compound; space group; system; theory; remark; result; experimental value
spinel Y2CdSe4; Fd-3m; (310) surface; DFT (r2SCAN); -; surface energy γ 0.63 J/m2; -
Ba2Ta2O7; Cmcm; -; an optimally tuned hybrid (PBE-based, with a spin-orbit correction); -; calculated difference between the minimum direct gap and the fundamental gap with the optimally tuned hybrid functional 0.00 eV; -
MgHf4N5; C2/m; -; DFT (r2SCAN); -; "D_calc 11.83 g cm⁻³; E_compound − E_competing phases 33 meV atom⁻¹; cohesive energy 6.97 eV atom⁻¹; total density of states (TDOS) at EF 0.22 per eV per atom"; -
LaAg₂Si₂; I4/mmm, no. 139; -; DFT (r2SCAN); -; bulk modulus 97 GPa; -
zinc-blende GaP; F4̄3m, no. 216; -; r2SCAN+rVV10; -; mean atomic volume 20.1 Å3/atom; volume = 20.24 Å³/atom (diffraction)
NiAs-type RhBi(112̄0) surface; -; -; the study of adsorption in HSE06+D4 (starting from r2SCAN's structures); -; "ΔE_H* (HSE06+D4) -0.74 eV; E_ads of CO (HSE06+D4) -1.98 eV; HSE06+D4 adsorption energy difference ΔE_H* − ΔE_CO* 1.24 eV"; -
In₄Te₃; Pnnm, no. 58; spin polarization neglected; DFT (r2SCAN); -; calculated E_gap 0.37 eV; In4Te3 (Pnnm): band gap = 0.48 eV
Zr₅CuSb₃; P6₃/mcm, no. 193; -; r2SCAN+rVV10; -; average formation energy E_f for a vacancy set 1.81 eV; -
Y2CuGe; Amm2; -; DFT (r2SCAN); -; bulk modulus 78 GPa; -
Na₂MgGeO₄(101) surface; I4̄, no. 82; -; DFT (r2SCAN); may be polar; surface energy γ 1.05 J/m2; -
Ba3Zn2Ga; C2/c; (010) surface; DFT (r2SCAN); -; electron work function 1.88 eV; -
Y24Cu7VO48; P1; -; r2SCAN+U; -; mean atomic volume 12.9 Å3/atom; -
Bi5Fe2O12; C2/m; ion: Li, by: interstitial, directions: 1; a search for hops corrected in HSE06 (with a learned potential, which alone relaxed some or all structures); -; lithium interstitial migration energy along the most favorable pathway (HSE06) 1.664 eV; -
scheelite-type LuVO4; I41/a; -; hybrid DFT (HSE06); -; calculated E_gap 4.19 eV; LuVO4 (I41/amd): band gap = 3.8 eV (single crystal)
Pb₃GeSe₄; Pm3̄m, no. 221; -; r2SCAN+rVV10; -; mean atomic volume 27.4 Å3/atom; -
CaTi₆₃; Fmm2, no. 42; -; DFT (r2SCAN); -; total magnetic moment per atom 0.00 Bohr magnetons per atom; -
SrAgGe₂; Cmcm, no. 63; -; DFT (r2SCAN); -; "D_calc 6.15 g cm⁻³; E_compound − E_competing phases 70 meV atom⁻¹; cohesive energy 3.49 eV atom⁻¹; total density of states (TDOS) at EF 0.26 per eV per atom"; -
BiO2; C2/c; -; hybrid DFT (HSE06); -; calculated lowest direct bandgap 2.42 eV; band gap = 2.0 eV (powder)
KVO₃(130) surface; Pbcm, no. 57; -; r2SCAN+rVV10; -; surface energy γ 0.48 J/m2; -
HoIn; Pm3̄m, no. 221; -; DFT (r2SCAN); -; "αV/3 at 300 K (r2SCAN, full QHA) 16.2 ppm/K; proportion of the positive part of the thermal expansion coefficient α at 300 K cancelled by phonons with Grüneisen parameter γ < 0, from the r2SCAN functional 0.00 %"; -
Rb2SbBr5; Pnma; -; hybrid DFT (HSE06); -; "calculated lowest direct bandgap 2.99 eV; calculated band gap including spin-orbit coupling 2.73 eV"; -
orthorhombic perovskite YInO₃; -; -; r2SCAN+rVV10; -; "D_calc 6.53 g cm⁻³; E_compound − E_competing phases 32 meV atom⁻¹; cohesive energy 5.99 eV atom⁻¹"; -
W₁₅IrC₁₆; Fmm2, no. 42; -; DFT (r2SCAN); -; "shear elastic modulus 294 GPa; modulus of elasticity in tension 709 GPa"; -
K₃Bi₂I₆Br₃(101̄0) surface; P3̄m1, no. 164; -; r2SCAN+rVV10; perhaps lowered by a distortion; surface energy γ 0.11 J/m2; -